Simulation summary

PET-OMAD-S (machine-learned potential) run on NaBH3 in P-1, (110) surface, 11.2 Å film finished: surface energy = 0.2 J/m²
HSE06 run on trigonal Hf1 N4 Ti1 Zr2 in P3m1, point defect Sc_Zr (site 2 of 2), 1/8 substitution finished: D(E) averaged from about 0.4 eV below to about 0.4 eV above E_F = 0.204 states/eV per atom
HSE06 run on FeCo6Al5 in C2/m, Ga substituting for Al (site 3 of 3), 1 in 15 (remark: doubtful: it includes the strain energy of another functional's geometry) finished: ΔE_sub = 0.5 eV
r²SCAN run on tetragonal palladium sulfide, point defect Ni_Pd (site 3 of 3), 1/16 substitution finished: ΔE_sub = 0.2 eV
GGA-PBEsol run on rhombohedral Cu3 Pt1(112̄0) in R3̄m, 5.3 Å thick film (remark: doubtful: the k-mesh, or the interpolation on it, may be too coarse) finished: D(E) averaged from about 0.2 eV below to about 0.2 eV above E_F = 0.385 states/eV per atom
GGA-PBEsol run on hexagonal Er (erbium) in P6₃/mmc, (101̄0)-oriented surface, 6.1 Å thick film (remark: doubtful) finished: D(E) averaged from about 0.2 eV below to about 0.2 eV above E_F = 8.212 states/eV per atom
r²SCAN run on zinc-blende mercury selenide in F4̄3m, point defect Pb_Hg, 1/16 substitution finished: cell parameter a = 6.222 Å, ⟨d_NN⟩ (dopant site, 4-fold coordination) = 2.916 Å, ΔV/V (per-atom volumes) = 1.859 %
SevenNet-l3i5 (machine-learned potential) run on Ag1 F12 Nb2, point defect O_F (site 3 of 6) in a sheet, 1/24 substitution finished: ΔE_sub = 3.0 eV
HSE06 run on ScPtPdIn in F-43m, (110) surface, 4.6 Å film (remark: doubtful) finished: D(E) averaged from about 0.2 eV below to about 0.2 eV above E_F = 0.412 states/eV per atom
PET-MAD-S 1.6 (machine-learned potential) run on monoclinic In6 Pd5 in C2/m, neutral point defect V_In (13-fold site), 33-atom supercell, Pd-rich conditions finished: E_form = 0.3 eV
r²SCAN run on orthorhombic Au10 Ba1 Ca1 in Pmmm, neutral point defect V_Au (site 1 of 5), supercell size: 24 atoms finished: D(E) averaged from about 0.4 eV below to about 0.4 eV above E_F = 0.327 states/eV per atom
LDA run on monoclinic Pt1 Se8 Sn1 V2 in C2/m, sheet, 1 ML finished: net magnetic moment μ = 0.2 Bohr magnetons per atom
mBJ run on chalcopyrite-type zinc silicon phosphide, point defect Rh_Si, 12.5% Rh-doped finished: total magnetic moment per cell = 1 μB, largest local magnetic moment (spin contribution) = 0.366 μB
r²SCAN run on trigonal C1 O2 Ti6 in P3̄1m finished: D(E) averaged from about 0.4 eV below to about 0.4 eV above E_F = 0.745 states/eV per atom
GGA-PBEsol run on hexagonal C2 Ge1 Hf4 Si1 in P6̄m2, neutral point defect V_Si, supercell size: 32 atoms finished: D(E) averaged from about 0.4 eV below to about 0.4 eV above E_F = 0.382 states/eV per atom
r²SCAN run on NiCo2O4 in Imma, Zn substituting for Co (6-fold site), 1 in 8 finished: D(E) averaged from about 0.4 eV below to about 0.4 eV above E_F = 0.412 states/eV per atom, spin polarization P close to the Fermi level = 15.16 %, total magnetic moment per cell = 15.03 μB, largest local magnetic moment (spin contribution) = 2.385 μB
BEEF-vdW run on Se10 Sn2 Ti2 Zr1, sheet finished: computed largest eigenvalue gap in the neighborhood of the Fermi level = 0.386 eV, computed HOMO-LUMO gap = 0.386 eV
GGA-PBEsol run on trigonal Cl6 Ge1 Sc1 Tl1 in P312 finished: heat of formation = -1.5 eV per atom
optPBE-vdW run on rhombohedral Al2 C1 N2 Ti5 in R3̄m, neutral point defect N_C, supercell size: 40 atoms finished: D(E) averaged from about 0.4 eV below to about 0.4 eV above E_F = 0.458 states/eV per atom
GGA-PBEsol run on MgY2Se3 in I4/mmm, (100) surface, 7.9 Å film finished: D(E) averaged from about 0.2 eV below to about 0.2 eV above E_F = 0.501 states/eV per atom
TM run on monoclinic As1 Bi3 Sb2 Y6 in C2 finished: D(E) averaged from about 0.4 eV below to about 0.4 eV above E_F = 0.172 states/eV per atom
LDA run on delafossite copper aluminum oxide in R3̄m, point defect Be_Al, 1/7 substitution finished: total magnetic moment per cell = 0.998 μB, largest local magnetic moment (spin contribution) = 0.119 μB
PET-OMat-S (machine-learned potential) run on rhombohedral BiAlO₃ in R3c, point defect Ca_Bi, 1/8 substitution finished: ΔE_sub = -3.6 eV
r²SCAN run on NpS in Fm-3m finished: D(E) averaged from about 0.2 eV below to about 0.2 eV above E_F = 1.776 states/eV per atom, Fermi velocity averaged over the Fermi surface = 1.731 10⁵ m/s, spin polarization P close to the Fermi level = 68.09 %, largest local magnetic moment (spin contribution) = 3.871 μB [experimental value: ordered moment 0.9 μB (for Np, 4.2 K)]
HSE06 run on alpha-PbO2-type titanium dioxide(110), 7.0 Å thick film finished: conduction band minimum below the vacuum level = 4.0 eV [experimental value: TiO2 (phase not stated): electron affinity 4.8 eV (single crystal, (110) face, derived from measured work function minus bulk Fermi level depth, UPS and conductivity)]
HSE06 run on monoclinic Al4 Co3 Cu1 in P2/m, point defect Pt_Cu, 1/4 substitution finished: ΔE_sub = -1.7 eV
r²SCAN run on rhombohedral Al2 Ni1 Sr1(112̄0) in R3̄m, 12.5 Å thick film finished: D(E) averaged from about 0.2 eV below to about 0.2 eV above E_F = 0.656 states/eV per atom
r²SCAN run on alpha-lead dioxide(010) in Pbcn, 5.9 Å thick film finished: avg. NN distance r_NN = 2.104 Å, film thickness (nucleus to nucleus) = 4.904 Å, shortest interatomic distance d_min = 2.093 Å
GGA-PBEsol run on monoclinic Cd1 Cu4 Ge2 Te8 Zn1 in C2 finished: computed bandgap = 0.0 eV
HSE06 run on Pd3In7 in Im-3m finished: D(E) averaged from about 0.4 eV below to about 0.4 eV above E_F = 0.205 states/eV per atom
r2SCANh+SOC run on BiPO4 in Cmcm, Se substituting for O (site 2 of 2), 12.5% Se finished: computed largest eigenvalue gap in the neighborhood of the Fermi level = 3.405 eV, computed HOMO-LUMO gap = 3.405 eV [experimental value: undoped BiPO4 (P21/c): band gap 4.49 eV (powder, diffuse reflectance)]
HISS run on Ag4Zn2Al in Cmmm, neutral Al vacancy, 28-atom cell finished: D(E) averaged from about 0.4 eV below to about 0.4 eV above E_F = 0.248 states/eV per atom